[DFT (r2SCAN)] Li2VOF5 (P31): net magnetic moment = 0.00 μB/atom
[DFT-PBEsol] GaP (gallium phosphide) (R-3m, No. 166) (remark: without LO-TO splitting): highest zone-center phonon frequency = 459 cm-1; vs experiment: GaP (zincblende, F-43m): highest zone-centre phonon = 365 cm⁻¹ (quoted experimental phonon frequency)
[PET-OMat-S (machine-learned potential)] Sr2ZrHfO6 (Amm2, No. 38), at 2 GPa: volume = 14.2 Å³/atom
[DFT-PBE] LiZn (P42/mmc, No. 131): calculated band gap = 0.00 eV
[DFT (LDA)] Ba2ZrTiO6 (Fm-3m), at 7.5 GPa: hole mass (harmonic mean over directions) = 1.139 m_e
[DFT-PBEsol] MgCdZnO3 (P3m1), -1% biaxial strain in the (11-20) plane (remark: doubtful): mean electronic relative permittivity = 5.031, long-wavelength refractive index (mean over directions) = 2.243
[r2SCAN+D3(BJ)] Sn3S5Se (P3m1, No. 156), -2.25% (0001) biaxial strain, out-of-plane dimension fixed: hole mass (harmonic mean over directions) = 0.518 m_e
[DFT (r2SCAN)] HfO2 (hafnium oxide) (P42/nmc, No. 137): volume = 11.1 Å³/atom; vs experiment: HfO2 (P21/c): volume = 11.53 Å³/atom (diffraction)
[DFT-PBEsol] AlBNP (P3m1, No. 156), -3% (0001) biaxial strain, out-of-plane dimension fixed: mean distance to the nearest neighbour = 1.737 Å, shortest distance from B to its first shell of neighbours = 1.580 Å, longest distance from B to its first shell of neighbours = 1.580 Å
[HSE06@PBE] WMoS3Se (P3m1, No. 156), uniaxially strained by +3% along [1-100]: calculated band gap = 1.02 eV
[PBE+D3(BJ)] CuInBr2I2 (P2/m, No. 10): formation energy = -0.69 eV/atom
[DFT-PBE] LiBF4 (lithium tetrafluoroborate) (Cmcm, No. 63) (remark: doubtful): volume = 11.7 Å³/atom; vs experiment: LiBF4 (P3121): volume = 12.67 Å³/atom (200 K, diffraction)
[PET-OMAD-S (machine-learned potential)] Co3NiSi4 (R3), -1% biaxial strain in the (0001) plane: energy relative to the unstrained cell = 2.794 meV/atom, mean in-plane stress, positive in tension = -4.242 GPa
[DFT-PBEsol] Na2NiO2 (Immm, No. 71): volume = 12.1 Å³/atom; vs experiment: Na2NiO2 (Cmc21): volume = 11.84 Å³/atom (diffraction)
[AM05] Pt (platinum): volume = 14.9 Å³/atom; vs experiment: volume = 15.08 Å³/atom (diffraction)
[DFT (LDA)] WSeO6 (P6/mmm, No. 191): volume = 13.6 Å³/atom
[DFT-PBEsol] AgNiO2 (silver nickelate) (P-4m2, No. 115): volume = 11.6 Å³/atom; vs experiment: AgNiO2 (R-3m): volume = 11.45 Å³/atom (diffraction)
[PET-OMat-S (machine-learned potential)] Fe3PtPdNi (Pmm2, No. 25): lowest optical phonon at the zone centre (negative if imaginary) = 71.58 cm⁻¹
[HSE06+D3(BJ)-ATM] CdZnSeTe (R3m), -3.6% biaxial strain in the (10-10) plane: calculated smallest direct gap = 1.501 eV
[MACE-MPA-0 (machine-learned potential)] IrPt2Ni2Si4 (P3m1, No. 156): volume = 15.0 Å³/atom
[DFT (r2SCAN)] RbKSe3 (Cmc21, No. 36), in the RbKS3 lattice: mean electron effective mass = 0.48 m_e
[DFT-PBE] ordered AlAs0.5Sb0.5 (P-4m2, No. 115), in the Al2PSb lattice (remark: without LO-TO splitting): highest zone-center phonon frequency = 375 cm-1
[SevenNet-l3i5 (machine-learned potential)] V3Mn3Sn2 (Amm2), +0.8% biaxial strain in the (001) plane: energy relative to the unstrained cell = 1.056 meV/atom, mean in-plane stress, positive in tension = 1.454 GPa
[MACE-MPA-0 (machine-learned potential)] Sc2InN3 (P-3m1, No. 164): elastic constant C44 = 89.11 GPa, Poisson's ratio (Hill average) = 0.244, longitudinal speed of sound in a polycrystal = 7.486 km/s, transverse speed of sound in a polycrystal = 4.354 km/s, elastic Debye temperature = 628.1 K
[GLLB-SC] paraelectric LiNbO3 (R-3c), at 1.5 GPa: calculated band gap = 4.98 eV; vs experiment: LiNbO3 (trigonal, R3c) at ambient pressure: band gap = 4.0 eV
[DFT-PBE] Hf2GeSiTe2 (P-4m2, No. 115), +3% (001) biaxial strain, out-of-plane dimension fixed: calculated band gap = 0.00 eV
[PBE0@PBE] α-sodium molybdate, biaxially strained by -1.5% in the (111) plane: calculated band gap = 6.92 eV; vs experiment: unstrained Na2MoO4 (Fd-3m): optical gap = 4.57 eV (absorption edge from [F(R)hv]^2 plot, UV-Vis diffuse reflectance)
[non-SCC DFTB+LJ (tight binding)] MoS2 (molybdenum disulfide), 2D slab, biaxial in-plane strain ε = +4% (remark: without LO-TO splitting): highest zone-center phonon frequency = 686 cm-1
[DFT (r2SCAN)] LaGa2 (P6/mmm, No. 191) (remark: without LO-TO splitting): highest zone-center phonon frequency = 247 cm-1
[DFT (LDA)] In3P2As (P3m1, No. 156): shear modulus (Hill average) = 31.78 GPa, Young's modulus (Hill average) = 82.27 GPa, elastic constant C11 = 115.7 GPa, elastic constant C12 = 45.82 GPa, elastic constant C13 = 38.26 GPa, elastic constant C33 = 123.6 GPa
[DFT-PBEsol] MoSTe, 2D slab, biaxial in-plane strain ε = +3%: calculated band gap = 0.65 eV
[DFT-PBEsol] Mg3CdZn2Te6 (P3m1, No. 156): mean electron effective mass = 0.11 m_e